Simulation summary

r²SCAN+rVV10 gives rucklidgeite (PbBi2Te4) (R-3m) (remark: without LO-TO splitting) a top zone-centre optical mode of 143 cm-1.
PBEsol predicts that Sr2ZnTe2F2 (P-4m2) (+3.6% biaxial strain in the (100) plane, other dimensions held) has a lowest ω_opt(Γ) (< 0 if imaginary) of 55.22 cm-1, a one-third of the trace of the high-frequency dielectric tensor of 5.812 and a mean long-wavelength refractive index of 2.411.
HSE06 gives AgCuIn2Te4 (I-4) a computed smallest direct gap of 0.990 eV.
MEAM (force field) predicts that B2 CoFe (Pm-3m) (-2.4% biaxial strain in the (110) plane) has a mean atomic volume of 11.3 Å^3/atom. Experiment gives unstrained CoFe (Pm-3m) a volume of 11.66 Å³/atom (diffraction).
PBEsol predicts that AuSnAs (P3m1) has a Θ_D (elastic) of 187.7 K.
mTASK gives Na2Pb2S3 (C2/m) an electron effective mass m* of 0.50 m0.
PBEsol predicts that CdCN2 (R-3m) has a computed E_gap of 2.27 eV.
PBEsol predicts that AuMg2GaO4 (I-42m) has a lowest ω_opt(Γ) (< 0 if imaginary) of -57.97 cm-1.
revTPSS gives TiIn3 (I4/mmm) a density of states within about 0.2 eV of the Fermi energy of 0.503 states/eV per atom and an average electron speed at the Fermi level of 4.454 10⁵ m/s.
PET-MAD-S 1.6 (machine-learned potential) predicts that Li2TlPO4 (I-42m) (ε_[100] = -1.5%, uniaxial) (remark: without LO-TO splitting) has a top zone-centre optical mode of 966 cm-1.
r²SCAN+SOC gives LaOsH6 (R-3m) a net magnetization of 0.11 Bohr magnetons per atom.
rSCAN predicts that ScAgPb (F-43m) (remark: doubtful: it includes the strain energy of another functional's geometry) has a formation energy from the elements of -0.35 eV per atom.
HSE06 gives AgCuZnAl (F-43m) a computed E_gap of 0.00 eV.
r2SCAN predicts that In5PAs4 (I-4m2) (under biaxial strain of +2.4% in the (001) plane, other dimensions fixed) has a computed E_gap of 0.00 eV.
PBEsol predicts that Mg3HfTi2Ir3Ga3 (Imm2) has a formation energy from the elements of -0.56 eV per atom.
SG4 predicts that PdPt4Ag4 (I4/mmm) has a density of states within about 0.4 eV of the Fermi energy of 0.793 states/eV per atom and a Pd5Ag4–Pt5Ag4 mixing energy (I4/mmm endmembers as reference) of 6.983 meV/atom.